Simulation summary

SnCdS2 (space group P-3m1)
functional: DFT (PBEsol)
compression modulus: 70 GPa

TaW5Ti2 (space group I4/mmm)
functional: PET-OMat-S (machine-learned potential)
c44: 41.22 GPa
VRH Poisson's ratio: 0.398
isotropic aggregate VP: 4.345 km/s
transverse wave speed cT in a polycrystalline solid: 1.787 km/s
Debye temperature from elastic constants: 237.4 K

BaCu2GeS4 (space group No. 152), -0.8% biaxial strain in the (0001) plane
functional: DFT (r2SCAN)
lowest zone-centre optic mode frequency (negative when imaginary): 48.90 1/cm
mean high-frequency relative permittivity: 7.023
static refractive index n(0) averaged over directions: 2.650

Cu2GeS2Te (space group No. 8)
functional: DFT (r2SCAN)
computed bandgap energy: 0.33 eV

Cd3Pt4Ga (space group No. 139)
functional: DFT (PBEsol)
c33: 237.8 GPa
c44: 62.92 GPa
VRH Poisson's ratio: 0.358
isotropic aggregate VP: 4.042 km/s
transverse wave speed cT in a polycrystalline solid: 1.902 km/s
Debye temperature from elastic constants: 252.2 K

AgBrCl (space group No. 11), -1% uniaxial strain along [010]
functional: HSE06+D3(BJ)
remark: without LO-TO splitting
highest phonon wavenumber at q = 0 (without LO–TO splitting): 248 1/cm

Sn2Ge3S2Te3 (space group No. 8), -1% uniaxial strain along [100]
functional: DFT (r2SCAN)
remark: without LO-TO splitting
highest phonon wavenumber at q = 0 (without LO–TO splitting): 252 1/cm

In2Sb (space group No. 194)
functional: HISS+SOC
atomic volume: 26.7 Å³/atom

NaCuHgSnSe4 (space group I-4)
functional: optPBE-vdW
atomic volume: 28.7 Å³/atom

L12 ZrPt3 (space group No. 221)
functional: DFT (r2SCAN)
remark: without LO-TO splitting
highest phonon wavenumber at q = 0 (without LO–TO splitting): 171 1/cm

K2SbBr5 (space group No. 5)
functional: MACE-MPA-0 (machine-learned potential)
atomic volume: 45.2 Å³/atom

SrPdAgGe2 (space group No. 22)
functional: hybrid DFT (HSE06)
DOS within ~0.4 eV of EF: 0.355 states/eV per atom

SrYGa4 (space group No. 119)
functional: DFT (PBEsol)
remark: without LO-TO splitting
highest phonon wavenumber at q = 0 (without LO–TO splitting): 253 1/cm

CsAcO2 (space group No. 194)
functional: SevenNet-l3i5+D3(BJ) (machine-learned potential)
c44: 13.88 GPa
transverse wave speed cT in a polycrystalline solid: 1.855 km/s
Debye temperature from elastic constants: 220.0 K

wurtzite GaP (space group No. 186), +1% biaxial strain in the (11-20) plane
functional: DFT (r2SCAN)
lowest zone-centre optic mode frequency (negative when imaginary): 83.22 1/cm
mean high-frequency relative permittivity: 9.271
static refractive index n(0) averaged over directions: 3.045
observed: unstrained GaP (F-43m): refractive index 3.02; unstrained GaP (cubic, F-43m): electronic permittivity 9

BaGa2Sb (space group No. 99)
functional: HISS
DOS within ~0.2 eV of EF: 0.292 states/eV per atom
mean carrier speed at the Fermi energy: 5.325 10⁵ m/s

In2Al2AsSb3 (space group No. 115)
functional: DFT (PBEsol)
c44: 31.49 GPa
VRH Poisson's ratio: 0.289
empirical-model Hv: 3.817 GPa
isotropic aggregate VP: 4.126 km/s
transverse wave speed cT in a polycrystalline solid: 2.248 km/s
Debye temperature from elastic constants: 240.2 K

VTiSi2C4 (space group No. 156)
functional: hybrid DFT (HSE06)
computed bandgap energy: 0.00 eV

RuRhInSn (space group No. 216)
functional: HISS
atomic volume: 16.0 Å³/atom

Ca3GeO (space group No. 74), +2.25% biaxial strain in the (001) plane
functional: HSE03
computed bandgap energy: 0.46 eV
observed: Ca3GeO (Imma): optical gap 0.8 eV (from a Tauc plot for a direct gap, at room temperature, by diffuse reflectance, on a pressed powder)

K2In2As2O (space group C2/m)
functional: DFT (LDA)
remark: doubtful: it includes the strain energy of another functional's geometry
E_form: -0.82 eV/atom

NiCo2SiGe (space group No. 187), at 6 GPa
functional: DFT (r2SCAN)
ab-plane electron-phonon resistivity at 300 K: 13.49 micro-ohm cm
phonon-induced electrical resistivity in the c direction at 300 K: 23.91 micro-ohm cm
EPC constant λ: 0.246
300 K electron mean free path: 7.252 nm

ordered In0.2Al0.8N (space group No. 82)
functional: DFT (r2SCAN)
compression modulus: 196 GPa

ZnSiN2 (space group No. 160), at 10 GPa
functional: DFT (PBEsol)
atomic volume: 9.9 Å³/atom